Calculated properties

CrCoCu (Imm2)
functional: MACE-MPA-0 (machine-learned potential)
remark: doubtful: it relaxed to a cell whose proportions differ from the given one's by over 8%
formation enthalpy: 0.23 eV per atom

Fe2NiB3 (Cmcm)
functional: PBE
remark: doubtful: it includes the strain energy of another functional's geometry
formation enthalpy: -0.33 eV per atom

GeF2 (P41212)
functional: PBEsol
formation enthalpy: -2.08 eV per atom
observed: GeF2 (P212121): formation enthalpy -157.35 kcal/mol (298 K)

MnVAlB2 (C2/m)
functional: PBEsol
formation enthalpy: -0.60 eV per atom

NaLiO (Pnma)
functional: SevenNet-0 (machine-learned potential)
formation enthalpy: -1.49 eV per atom

HfZrH4 (Imma)
functional: PBE
remark: doubtful: it includes the strain energy of another functional's geometry
formation enthalpy: -0.53 eV per atom

Cu3Ni5 (I4/mmm)
functional: r2SCAN
remark: doubtful: it includes the strain energy of another functional's geometry
formation enthalpy: 0.07 eV per atom

InGaAlAs3 (Pm)
functional: PBEsol
formation enthalpy: -0.30 eV per atom

L12 Ag3Au
functional: PBEsol
formation enthalpy: -0.05 eV per atom

TiSnSe2Te2 (Pm), ultrathin sheet, 1 monolayer
functional: PET-MAD-S 1.6 (machine-learned potential)
remark: doubtful: it includes the strain energy of another functional's geometry
formation enthalpy: -0.63 eV per atom

ZrGe2O6 (C222)
functional: PBE
remark: doubtful: it includes the strain energy of another functional's geometry
formation enthalpy: -2.14 eV per atom

TiWCN (P3m1)
functional: PET-MAD-S 1.6 (machine-learned potential)
formation enthalpy: -0.85 eV per atom

Ca6SnGeO2 (P4/mmm)
functional: SevenNet-0 (machine-learned potential)
formation enthalpy: -1.63 eV per atom

GeCrTe3 (R-3), sheet, 1 layer
functional: PET-OMat-S+D3(BJ) (machine-learned potential)
formation enthalpy: -0.08 eV per atom

TiMoN2 (P-6m2)
functional: PET-OMAD-S (machine-learned potential)
formation enthalpy: -1.24 eV per atom

zinc-blende GaP (F-43m)
functional: PET-OMAD-S+D3(BJ) (machine-learned potential)
formation enthalpy: -0.38 eV per atom
observed: formation enthalpy -103.2 kJ/mol, or -0.5348 eV/atom (298 K, tin solution calorimetry)